First-principles data

We ran r2SCAN on Hg3Be2S5 (R3m) and found that its volume per atom is 21.0 Å3/atom.
We ran r2SCAN on CrNi3 (I4/mmm) and found that its volume per atom is 10.9 Å3/atom.
We ran PBEsol+SOC on UBi2O6 (P-3m1) and found that its volume per atom is 13.7 Å3/atom.
Measurements on C2H3N (P21/c) at ambient pressure find a volume of 9.72 Å³/atom (293 K, diffraction). When C2H3N (P21/c) (pressure: 3 GPa) is calculated with HSE06+D3(BJ), the volume per atom is 8.4 Å3/atom.
When Fe2Ni9Si (P4/mmm) is calculated with BEEF-vdW, the volume per atom is 11.2 Å3/atom.
We ran PBEsol on Nb8Re (I4/mmm) and found that its volume per atom is 17.1 Å3/atom.
We ran r2SCAN on Zn8S6TeSe (Pm) and found that its volume per atom is 21.0 Å3/atom.
When NbW8 (I4/mmm) (-3% biaxial strain in the (001) plane) is calculated with GFN1-xTB (tight binding), the volume per atom is 16.3 Å3/atom.
When L12 FePd3 (Pm-3m) is calculated with PBEsol, the volume per atom is 14.1 Å3/atom.
We ran HSE06 on Lu3O (P6322) and found that its volume per atom is 21.7 Å3/atom.
When Cu2CdGeTe4 (Fmm2) is calculated with r2SCAN, the volume per atom is 28.7 Å3/atom.
When BaSrCu2S2F2 (P4mm) is calculated with HSE06, the volume per atom is 18.1 Å3/atom.